Calculations on rock salt titanium mononitride (under uniaxial strain of -3.6% in the [111] direction, other dimensions fixed) with TPSS yield an electronic density of states near the Fermi level (within about 0.2 eV) of 0.397 states/eV per atom, a ⟨vF⟩ of 7.331 10⁵ m/s, a strain energy per atom of 21.73 meV per atom and a uniaxial normal stress (compression negative) of -19.40 GPa.
Measurements on unstrained MnCr2O4 (Fd-3m) find a band gap of 2.5 eV (single crystal, 10 K, optical conductivity onset from reflectivity). Calculations on manganese chromite (I41md, #109) ((100) biaxial strain, ε = -1.5%) with HSEsol yield a theoretical E_gap of 3.75 eV.
Calculations on CaMgF4 (Pmn21, #31) (keeping the SrMgF4 lattice) with HSE06@PBE yield a theoretical smallest direct gap of 7.756 eV.
Calculations on Ba2FeReO6 (I4/mmm, #139) with PBE+U yield a cell length a of 5.841 angstrom and a c lattice constant of 8.098 angstrom.
Calculations on BaGdSi4 (Immm, #71) ((010) biaxial strain, ε = +1%) with GGA-PBEsol yield a maximum distance from Gd to its first-shell neighbors of 3.128 angstrom and an εzz (z normal to the (010) plane) of -0.770 %.
With PET-OMat-S (machine-learned potential), we obtain for LuHf2Zr (Pmm2, #25) an atomic volume of 23.9 Å3/atom.
With GGA-PBEsol, we obtain for vanadium mononitride (P63/mmc, #194) ((0001) biaxial strain, ε = -1%) (remark: without LO-TO splitting) a maximum zone-center phonon frequency (no LO-TO splitting) of 727 1/cm.
Calculations on tetragonal rutile stannic oxide (uniaxial strain ε = -0.75% along [100]) with PW91 yield a min. optical phonon freq. at Γ (imag. as negative) of 108.0 1/cm.
Calculations on ThTi2O6 (C2/m) (+2% uniaxial strain along [001]) with LAK yield an orientationally averaged effective hole mass (harmonic average) of 1.415 m_0.
With LDA, we obtain for GeIn2Te4 (R-3m, #166) an electronic density of states near the Fermi level (within about 0.2 eV) of 0.529 states/eV per atom.
Calculations on ZnSnO2 (I4mm) with PBE+D3(BJ) yield an atomic volume of 16.2 Å3/atom.
With GGA-PBEsol, we obtain for ordered Ta0.5Nb0.5C (P-6, #174) a formation energy per atom of -0.12 eV atom⁻¹.
With HSE06@PBE, we obtain for RbGaO2 (Fd-3m, #227) ((001) plane strained biaxially by +2%, remaining dimensions unchanged) a theoretical smallest direct gap of 4.006 eV.
Calculations on PbGe (P63mc, #186) (under an applied pressure of 4.5 GPa) with r²SCAN yield a theoretical E_gap of 0.00 eV.
With r²SCAN, we obtain for Au2CuSn3 (P-3m1, #164) (uniaxial strain ε = +1% along [1-100]) a theoretical E_gap of 0.00 eV.
Experiment gives Si0.5Ge0.5 (alloy, amorphous) an optical gap of 1.45 eV (film, hydrogenated a-Si,Ge:H, about 50 at.% Ge, glow discharge, Tauc plot). With LDA, we obtain for wurtzite Si0.5Ge0.5 (P63mc, #186) ((0001) plane strained biaxially by +4.5%, remaining dimensions unchanged) a theoretical E_gap of 0.00 eV.
With GGA-PBEsol, we obtain for HfSi4C5 (P3m1, #156) a theoretical E_gap of 0.94 eV.
With PET-OMAD-S (machine-learned potential), we obtain for Ga2NP (P3m1, #156) ((0001) biaxial strain, ε = -3%) an atomic volume of 14.8 Å3/atom.
Calculations on NbW2MoS8 (Pmm2, #25) ((010) biaxial strain, ε = +3%) with PBE+D3(BJ) yield an electronic density of states near the Fermi level (within about 0.4 eV) of 0.230 states/eV per atom, a strain energy per atom of 25.07 meV per atom and an average in-plane stress (tensile positive) of 7.473 GPa.
With GGA-PBE, we obtain for Ca2BiTaO6 (P4/mmm, #123) an atomic volume of 15.2 Å3/atom.
With GGA-PBEsol, we obtain for BaWSb2 (I4/mmm) (on the lattice of BaCrSb2) (remark: doubtful) an electronic density of states near the Fermi level (within about 0.2 eV) of 0.437 states/eV per atom.
With SevenNet-0 (machine-learned potential), we obtain for InAlN2 (P3m1) (+1% biaxial strain in the (0001) plane, other dimensions held) a strain energy per atom of 3.109 meV per atom and an average in-plane stress (tensile positive) of 3.665 GPa.
Calculations on ordered Al0.75In0.25P (P-43m, #215) ((001) biaxial strain, ε = -0.5%) with r2SCAN+D3(BJ) yield a theoretical E_gap of 2.02 eV.
With GGA-PBEsol, we obtain for Zr2Si4CGe5 (P3m1, #156) an electronic density of states near the Fermi level (within about 0.4 eV) of 0.597 states/eV per atom.
With GGA-PBEsol, we obtain for Ru4GeSi3 (R3) (+4.5% uniaxial strain along [0001], other dimensions held) a strain energy per atom of 29.81 meV per atom and a uniaxial normal stress (compression negative) of 15.40 GPa.
Calculations on zinc tin nitride (P-6m2, #187) (uniaxial strain ε = +1% along [1-100]) with GGA-PBEsol (remark: doubtful) yield an electronic density of states near the Fermi level (within about 0.2 eV) of 0.108 states/eV per atom.
Measurements on TaP (I41md) at ambient pressure find a band gap of 0 eV (metallic, no gap). With GGA-PBE, we obtain for tantalum phosphide (P-6m2, #187) (under an applied pressure of 2.5 GPa) a theoretical E_gap of 0.00 eV.
With HSE06, we obtain for a 2D sheet of SnGaSbSe4 (remark: doubtful) an electron affinity (EA) of 4.44 eV.
Calculations on ordered W0.5Mo0.5S0.5Te1.5 (P3m1, #156) (uniaxial strain ε = +2% along [11-20]) with GW (G0W0 from PBE) yield a theoretical E_gap of 0.75 eV.
With SevenNet-0 (machine-learned potential), we obtain for Zr2SiN4 (Cc, #9) a formation energy per atom of -1.27 eV atom⁻¹.
With GGA-PBE, we obtain for NiV2S4 (C2/m, #12) a theoretical E_gap of 0.00 eV.
In the lab, InSe (R3m) shows a smallest direct gap of 1.35 eV (rhombohedral). Calculations on γ-indium monoselenide with GGA-PBE yield a theoretical smallest direct gap of 0.298 eV.